PBEsol run on Ag6GeCrS8 (Pm), (010) biaxial strain, ε = -1% finished: a-axis lattice constant = 6.487 Å, lattice parameter b = 7.781 Å, lattice parameter c = 6.654 Å, D_calc = 5.084 g cm⁻³, average distance from each atom to its closest neighbor = 2.272 Å, minimum first-shell coordination distance d_min of S = 2.083 Å
PBEsol run on B35 iron germanide, nonmagnetic calculation finished: energy relative to the ferromagnetically initialized state = 192.3 meV per Fe atom
SevenNet-0+D3(BJ) (machine-learned potential) run on LiNaTa2O6 (R3) finished: volume = 11.4 Å3/atom
EAM (force field) run on FeCoPdAu (Pmmm) finished: volume = 13.7 Å3/atom
SevenNet-0 (machine-learned potential) run on Ba6PtSnO2 (P4/mmm) finished: Hill shear modulus = 14.51 GPa, E_Hill = 39.32 GPa, elastic stiffness constant C11 = 63.89 GPa, elastic stiffness constant C12 = 35.86 GPa, elastic stiffness constant C13 = 35.12 GPa, elastic stiffness constant C33 = 65.23 GPa
PBEsol run on MgB2TiO6 (R-3) (remark: doubtful) finished: me* = 4.06 mₑ
AM05 run on Ti2NbVS8 (Pmmm), +3% shear strain between [010] and [100] finished: density of states within about 0.4 eV of the Fermi energy = 0.479 states/eV per atom, largest on-site spin moment = 0.000 μ_B
optB88-vdW run on ScGaO3 (Pm-3m) (remark: without LO-TO splitting) finished: ω_max(Γ) = 776 cm⁻¹
PBE run on Bi3AlO6 (Imm2) (remark: doubtful: it includes the strain energy of another functional's geometry) finished: formation enthalpy = -1.47 eV/atom
PBE run on Pb4CdSnTe6 (P-3m1) finished: bulk modulus B0 = 40 GPa
revTPSS run on GaVCSi (P3m1) finished: magnetic moment per atom = 0.13 μB per atom
PBEsol+D3(BJ) run on PbCdS2 (R-3m) finished: formation enthalpy = -0.64 eV/atom
SevenNet-l3i5 (machine-learned potential) run on SbInNi2O6 (R3), (0001) biaxial strain, ε = +2% finished: volume = 11.7 Å3/atom
MACE-MPA-0 (machine-learned potential) run on EuAu2Sn (Fm-3m), +2.4% (110) biaxial strain, out-of-plane dimension fixed finished: strain energy per atom = 9.842 meV atom⁻¹, direction-averaged in-plane stress σip (positive for tension) = 2.620 GPa
r²SCAN run on ordered Mg0.2Cd0.8Ag (P4/mmm) finished: a-axis lattice constant = 3.393 Å, lattice parameter c = 16.15 Å, D_calc = 9.050 g cm⁻³, average distance from each atom to its closest neighbor = 2.885 Å, minimum first-shell coordination distance d_min of Cd = 2.896 Å, longest Cd–neighbour distance in the first coordination sphere = 3.393 Å
r²SCAN run on Rb5CuSe3 (P-62m), +3% (11-20) biaxial strain, out-of-plane dimension fixed finished: calculated E_gap = 0.54 eV
PBEsol run on hafnium disulfide, 2D sheet finished: a-axis lattice constant = 3.597 Å, average distance from each atom to its closest neighbor = 2.533 Å, thickness between the outermost atoms = 2.901 Å, minimum first-shell coordination distance d_min of Hf = 2.533 Å, longest Hf–neighbour distance in the first coordination sphere = 2.533 Å
r²SCAN run on Mn3Co3Sn2 (P4mm) (remark: not the ground state) finished: magnetic moment per atom = 1.62 μB per atom
PBE run on epsilon-indium sulfide finished: calculated E_gap = 0.55 eV; vs experimental value: In2S3 (β, I41/amd): band gap 2.1 eV (indirect)
PBEsol run on HfZr2SiO8 (I-4) finished: calculated E_gap = 4.05 eV
PBEsol run on Ti4AgCu3 (Amm2), (001) biaxial strain, ε = +1% finished: density of states within about 0.2 eV of the Fermi energy = 0.608 states/eV per atom, strain energy per atom = 1.368 meV atom⁻¹, direction-averaged in-plane stress σip (positive for tension) = 1.658 GPa
PBEsol run on Au3AgCu4Sn4 (Amm2) finished: calculated E_gap = 0.00 eV
RPBE run on Al3AsSb2 (Imm2) finished: me* = 0.09 mₑ
r²SCAN run on Sc2SeTe2, 2D sheet finished: calculated E_gap = 0.67 eV
SevenNet-l3i5 (machine-learned potential) run on SnZrO3 (P4mm) (remark: without LO-TO splitting) finished: ω_max(Γ) = 575 cm⁻¹
PET-OMat-S (machine-learned potential) run on Hf3VN4 (Imm2) finished: volume = 11.0 Å3/atom
PBE run on InGaSSe, sheet (remark: doubtful) finished: IP = 5.95 eV
HSE06@PBE run on KCaCO3F (P-6m2), +2% biaxial strain in the (0001) plane, other dimensions held finished: calculated minimum direct band gap = 6.088 eV
r²SCAN run on hexagonal chromium disilicide, (0001) biaxial strain, ε = -1.5% (remark: without LO-TO splitting) finished: ω_max(Γ) = 504 cm⁻¹; vs experimental value: unstrained CrSi2 (P6422): highest zone-centre phonon 456 cm⁻¹ (single crystal, 295 K, circularly polarised Raman)
HSE06 run on WSTe, 2D sheet (remark: doubtful) finished: IP = 4.69 eV
vdW-DF-cx run on ZnSnO2 (P4mm) finished: me* = 0.51 mₑ
PBEsol run on NaAs (P4/mmm) finished: volume = 19.6 Å3/atom